Simulation summary

With r2SCAN+rVV10, we obtain for Sr₂AsBr (space group R3̄m, rhombohedral) an average volume per atom of 33 Å^3/atom.

Calculations on LaTe₃ (space group Cmcm, orthorhombic) with optB86b-vdW yield an average volume per atom of 32 Å^3/atom.

Calculations on SnC (space group Fm3̄m, cubic) with r2SCAN+rVV10 yield an average volume per atom of 13 Å^3/atom.

Calculations on InS (space group P6₃/mmc, hexagonal) with rev-vdW-DF2 yield an average volume per atom of 26 Å^3/atom. In experiments on InS (Pnnm), the volume is 23.29 Å³/atom (diffraction).

With r2SCAN+U, we obtain for Cu₃MgFe₂O₈ (space group R3̄m, rhombohedral) an average volume per atom of 10 Å^3/atom.

With r2SCAN meta-GGA, we obtain for Sc₅Hf₃N₈ (space group R3̄m, rhombohedral) an average volume per atom of 11 Å^3/atom.

With r2SCAN meta-GGA, we obtain for GdY2Ni9 (space group R-3m) an average volume per atom of 14 Å^3/atom.

Calculations on CdGaSbS (space group R3m, rhombohedral) with HSE06 hybrid DFT yield an average volume per atom of 27 Å^3/atom.

With r2SCAN meta-GGA, we obtain for Zn₃AlRhO₆ (space group R3m, rhombohedral) an average volume per atom of 11 Å^3/atom.

With r2SCAN meta-GGA, we obtain for La₄Mg (space group I4/m, tetragonal) an average volume per atom of 34 Å^3/atom.

Calculations on LiBiO₃ (space group Pccn, orthorhombic) with r2SCANh yield an average volume per atom of 12 Å^3/atom.

With r2SCAN+U, we obtain for chalcopyrite BeGeN₂ an average volume per atom of 9 Å^3/atom.

With r2SCAN meta-GGA, we obtain for Hf₂CuAl₃ (space group R3̄m, rhombohedral) an average volume per atom of 16 Å^3/atom.

With r2SCAN meta-GGA, we obtain for Dy₃CrO₆ (space group R3̄, rhombohedral) an average volume per atom of 13 Å^3/atom.

Calculations on wurtzstannite Cu₂ZnGeS₄ with r2SCAN meta-GGA yield an average volume per atom of 19 Å^3/atom.

With r2SCAN+rVV10, we obtain for BaIn₄Se₇ (space group Pmn2₁, orthorhombic) an average volume per atom of 30 Å^3/atom.

Calculations on LiTi₃N₄ (space group Cmmm, orthorhombic) with r2SCAN meta-GGA yield an average volume per atom of 9 Å^3/atom.

With r2SCAN meta-GGA, we obtain for Mn₄Ta₂O₉ (space group P3̄c1, trigonal) an average volume per atom of 12 Å^3/atom.

Calculations on BaPd₂S₄ (space group P2₁/m, monoclinic) with r2SCAN meta-GGA yield an average volume per atom of 23 Å^3/atom.

With r2SCAN meta-GGA, we obtain for In₃Se₂S₂ (space group R3̄m, rhombohedral) an average volume per atom of 25 Å^3/atom.

Calculations on K₂FeO₄ (space group Pnma, orthorhombic) with r2SCAN+U yield an average volume per atom of 16 Å^3/atom.

With r2SCAN meta-GGA, we obtain for V₂GaC (space group P6₃/mmc, hexagonal) an average volume per atom of 12 Å^3/atom.

Calculations on Y₄SbSe₃ (space group I4/mmm, tetragonal) with r2SCAN meta-GGA yield an average volume per atom of 25 Å^3/atom.

Calculations on NiBe2 (space group I4/mmm) with r2SCAN meta-GGA yield an average volume per atom of 8 Å^3/atom.